First-principles data

Crystal	Space group	Case	Method	Remark	Result	measured
B3 zirconium carbide	-	-	r2SCAN+rVV10	-	polycrystalline shear modulus in the Voigt-Reuss-Hill approximation 39.92 GPa; Young's modulus E in the Hill approximation 110.2 GPa; relative energy (rocksalt phase = 0) 643.5 meV/atom	ZrC (Fm-3m): Young's modulus 400 GPa (298 K); ZrC (face-centred cubic, Fm-3m): shear modulus 173 GPa
MoCaSr2O6	Fm-3m	-	HSE06@PBE	-	theoretical band-gap energy 3.9 eV	MoCaSr2O6 (P21/c): optical gap 2.7 eV (at room temperature, from the onset of optical absorption)
Be2CaCS	P3m1	ε_biax = +2.4% in the (0001) plane	PBE0@PBE	-	theoretical band-gap energy 2.9 eV	-
Nb3HfN4	Pm-3m	-	PBEsol	-	E_f -1.3 eV/atom	-
SnGe	P63mc	-	PBEsol	doubtful: it includes the strain energy of another functional's geometry	ΔE (vs. P2/c phase) -49.62 meV/atom	-
HgMgS2	P63mc	-	PBEsol	-	Debye temperature from elastic constants 209.7 K	-
ZrSnN2	Ima2	-	PBEsol	-	harmonic average of the effective mass of holes over crystal directions 0.636 m_e	-
cubic double perovskite BYNO	-	ε_biax = +1% in the (111) plane	RPBE	-	theoretical E_g^dir 2.786 eV	unstrained Ba2YNbO6 (Fm-3m): band gap 3.8 eV (powder, diffuse reflectance)
Al6Zr10O	P-31m	ε_biax = -1.2% in the (11-20) plane	PBE	-	out-of-plane strain normal to (11-20) 0.916 %	-
MoLa2N2O2	P-6m2	pressure: 10 GPa	revPBE	doubtful	D(E) averaged from about 0.2 eV below to about 0.2 eV above E_F 0.244 states/eV per atom; spin polarization P close to the Fermi level -40.13 %; largest on-site spin moment 0.916 μB	-
Sn2CuAu	P-6m2	[1-100] axis strained uniaxially by -3%	PET-OMat-S (machine-learned potential)	-	energy difference ΔE with respect to the unstrained lattice 3.069 meV/atom; σ_uniaxial (tensile > 0) -1.591 GPa	-
hexagonal palladium silicide	-	ε_biax = -2% in the (0001) plane	LDA	-	atomic volume 13 Å^3/atom	unstrained Pd2Si (P-62m): volume 13.94 Å³/atom (diffraction)
TiZrGe2	Pmmn	pressure: 6 GPa	r2SCAN	-	D(E) averaged from about 0.2 eV below to about 0.2 eV above E_F 0.335 states/eV per atom	-
FeIr2Ni	P4/mmm	-	LDA	not the ground state	D(E) averaged from about 0.2 eV below to about 0.2 eV above E_F 1.312 states/eV per atom; average Fermi velocity 3.018 10⁵ m/s; spin polarization P close to the Fermi level 11.56 %; largest on-site spin moment 2.509 μB	-
zirconium silicate	Cm	-	MACE-MPA-0 (machine-learned potential)	-	E_f -3.1 eV/atom	ZrSiO4 (I41/amd): formation enthalpy -2034 kJ/mol
rocksalt silver fluoride	-	-	r2SCAN+SOC	doubtful	D(E) averaged from about 0.2 eV below to about 0.2 eV above E_F 0.068 states/eV per atom	-
ilmenite-type LiNbO3	R-3	-	r2SCAN+D3(BJ)	-	atomic volume 11 Å^3/atom	volume 11.26 Å³/atom (diffraction)
Mo2W3	C2/m	ε_biax = -1% in the (010) plane	PBE	-	d_max from Mo to its first coordination shell 2.757 Å; out-of-plane strain normal to (010) 0.891 %	-
PbCdO2	P21/m	-	PBE+D3(BJ)	without LO-TO splitting	highest phonon wavenumber at q = 0 (without LO–TO splitting) 481 cm-1	-
GaIn6As5Sb2	R3m	-	PET-MAD-S 1.6 (machine-learned potential)	-	bulk modulus 52 GPa	-
AlB3N4	P-6m2	-	PBE0	-	theoretical band-gap energy 4.4 eV	-
VScH2	Pmmm	-	PET-MAD-S 1.6 (machine-learned potential)	-	bulk modulus 107 GPa	-
SnZrSr2O6	I4/m	[001] axis strained uniaxially by -1.6%	MACE-MPA-0 (machine-learned potential)	-	energy difference ΔE with respect to the unstrained lattice 2.984 meV/atom; σ_uniaxial (tensile > 0) -4.349 GPa	-
GaInN2	P3m1	-	PBE	-	atomic volume 14 Å^3/atom	-
NiPtCo	P3m1	-	PBEsol	-	net spin moment 0.9 Bohr magnetons per atom	-
AlCu2InO4	P-3m1	-1.6% biaxial strain in the (0001) plane	PBEsol	-	unit-cell edge length a 3.018 Å; c-axis length 11.67 Å; calculated density 6.003 g cm⁻³; avg. NN distance r_NN 1.900 Å; smallest first-neighbour distance of copper 1.848 Å; d_max from Cu to its first coordination shell 1.858 Å	-
TaSbV2O10	Pm	-	CHGNet 0.3.0 (machine-learned potential)	-	atomic volume 13 Å^3/atom	-
SiGe	P-6m2	-	PBE	-	atomic volume 22 Å^3/atom	-
TiZnMnO4	Imma	[001] axis strained uniaxially by -0.75%	PBE	-	D(E) averaged from about 0.4 eV below to about 0.4 eV above E_F 0.324 states/eV per atom; spin polarization P close to the Fermi level 48.05 %; largest on-site spin moment 3.837 μB; energy difference ΔE with respect to the unstrained lattice 0.316 meV/atom; σ_uniaxial (tensile > 0) -0.923 GPa	-
Cu3SiTe	Pmmm	-	PBE	-	calculated density 6.386 g cm⁻³; avg. NN distance r_NN 2.427 Å; unit-cell edge length a 2.863 Å; length of lattice vector b 4.584 Å; c-axis length 6.862 Å; average Si-site bond length (6 nearest neighbors) 2.369 Å	-
GaSe	-	sheet	LDA	-	E_vac − E_CBM 3.7 eV	-
ZnSnO2	P4mm	-	LDA	-	atomic volume 16 Å^3/atom	-